{"compound": "Sc3CoC4(010) surface", "space_group": "Immm", "system": "10.7 Å slab", "method": "PBEsol", "density of states within about 0.2 eV of the Fermi level [states/eV per atom]": 0.525}
{"compound": "InGa3As2Sb2", "space_group": "P3m1", "system": "(11-20) surface, 10.7 Å film", "method": "PBEsol", "ionization potential [eV]": 4.65}
{"compound": "gamma-Ge3N4", "space_group": "Fd-3m", "experiment": "Ge3N4 (phase not stated): formation enthalpy = -65.27 kJ/mol (298 K)", "method": "PBE", "energy of formation [eV per atom]": 0.07}
{"compound": "SiO2", "system": "(0001) film, about 13 Å thick, with Se for the outermost O", "method": "LDA", "electron affinity [eV]": 4.25}
{"compound": "WTiO4", "space_group": "Pnc2", "system": "neutral O vacancy (next to 1 Ti and 2 W), 24-atom cell", "method": "PBEsol", "density of states within about 0.4 eV of the Fermi level [states/eV per atom]": 0.508}
{"compound": "Mg2Zn(10-10) surface", "space_group": "P-62m", "system": "9.3 Å slab", "method": "WC", "work function [eV]": 3.09}
{"compound": "NaLiAsPN4", "space_group": "I-4", "system": "neutral vacant lithium site, 32-atom supercell, referenced to the pure elements", "method": "PBEsol", "defect formation energy [eV]": 4.11}
{"compound": "Bi2Sb2SeTe5", "space_group": "Pm", "system": "sheet, 3 layers", "method": "PBE+D3(BJ)", "mean electron mass [electron masses]": 0.09}
{"compound": "TiCo2Al", "space_group": "P4/mmm", "system": "(110) surface, 8.3 Å film", "method": "LDA", "work function [eV]": 4.72}
{"compound": "ZnAlGaSe4", "space_group": "I-4", "method": "PBEsol", "mean electron mass [electron masses]": 0.16}
{"compound": "ordered Mg0.5Cd0.5Se(11-20) surface", "space_group": "P3m1", "system": "4.3 Å slab", "method": "PBE+D3", "ionization potential [eV]": 6.18}
{"compound": "ScAgSn", "space_group": "P-62m", "system": "substitutional lead impurity at the silver site, dopant: Pb, 16.7%", "method": "LDA", "density of states within about 0.4 eV of the Fermi level [states/eV per atom]": 0.583}
{"compound": "Y6ScInN8", "space_group": "C2/m", "system": "substitutional zirconium impurity at the yttrium site (site 2 of 3), 1 in every 12 substituted", "method": "MACE-MPA-0 (machine-learned potential)", "substitution energy [eV]": -0.50}
{"compound": "NiCuAl2", "space_group": "P4/mmm", "system": "(110) surface, 4.1 Å film", "method": "WC", "work function [eV]": 4.76}
{"compound": "Ta3NbN4O4", "space_group": "P1", "method": "PET-OMat-S (machine-learned potential)", "volume [Å³ per atom]": 10.9}
{"compound": "wurtzite CdS(10-10) surface", "space_group": "P6_3mc", "system": "14.6 Å slab", "experiment": "CdS (P63mc): ionisation energy = 7.26 eV (photoemission)", "method": "LDA", "ionization potential [eV]": 6.05}